Calculated properties

At the PBE0@PBE level, a 2D slab of 1T-Se2Sn (P-3m1, no. 164) (2-layer) shows a computed min. direct gap of 2.244 eV. When bulk Se2Sn (P-3m1) is measured, the smallest direct gap is 1.62 eV (optical measurement).
At the PBEsol level, CV(11-20) (P-6m2, no. 187) (thickness t = 8.4 Å) shows a computed bandgap energy of 0.00 eV. Experimentally, bulk CV (NaCl type, Fm-3m) has a band gap of 0 eV (a metal, no gap).
At the r2SCAN+rVV10 level, a (100) film of GeTe (about 12 Å thick, with Sn for the outermost Ge) (remark: doubtful) shows an E_vac − EF of 3.56 eV.
At the r2SCAN+rVV10 level, oxygen-site nitrogen (next to 2 Ta and 1 W) in O4TaW (P-421m, no. 113) (1 of 16 replaced) shows an average DOS within approximately ±0.4 eV of the Fermi level of 0.336 states/eV per atom.
At the PBE level, Na3AgLi4S4 (P-43m) shows a me* of 0.29 m0.
At the PBE level, ordered In0.5Ga0.5Te(11-20) (R-3m, no. 166) (thickness t = 8.6 Å) shows an IP of 4.99 eV.
According to LDA, GaP(0001) (R-3m, no. 166) (thickness t = 12.9 Å) has an E_vac − EF of 4.68 eV. In the lab, GaP (F-43m) shows a work function of 4.8 eV.
At the PBE0@PBE level, a 2D slab of CdO4Pb3 (P4mm, no. 99) (2-layer) (remark: doubtful) shows an IP of 5.33 eV.